Sb4Se5S [Pmn2_1]; MACE-MPA-0+D3(BJ) (machine-learned potential); mean atomic volume: 27 Å^3/atom
HgSnN2 [P3m1]; DFT (PBEsol); mean atomic volume: 16 Å^3/atom
GeSiN2O [Cc]; DFT (PBE); mean atomic volume: 13 Å^3/atom
LaSnPb2 [P4/mmm]; rev-vdW-DF2; mean atomic volume: 31 Å^3/atom
SiO2 [Pna2_1]; non-SCC DFTB (tight binding); mean atomic volume: 14 Å^3/atom [experiment: SiO2 (P3221): volume = 12.56 Å³/atom (298 K, diffraction)]
TaTiPN [I-4m2]; SevenNet-0 (machine-learned potential); mean atomic volume: 13 Å^3/atom
In2GaAl3Sb5As [Cm]; PET-OMat-S (machine-learned potential); mean atomic volume: 31 Å^3/atom
YIn3Ga3AlN8 [Pm]; DFT (PBE); mean atomic volume: 14 Å^3/atom
Al2NP [R3m]; DFT (PBEsol); mean atomic volume: 15 Å^3/atom
Nb [Im-3m]; DFT (PBE); mean atomic volume: 18 Å^3/atom [experiment: volume = 17.98 Å³/atom (diffraction)]
Pb3CdSeSTe2 [P1]; PET-OMAD-S (machine-learned potential); mean atomic volume: 29 Å^3/atom
HgAs2O6 [P-31m]; DFT (PBE); mean atomic volume: 12 Å^3/atom [experiment: volume = 11.28 Å³/atom (293 K, diffraction)]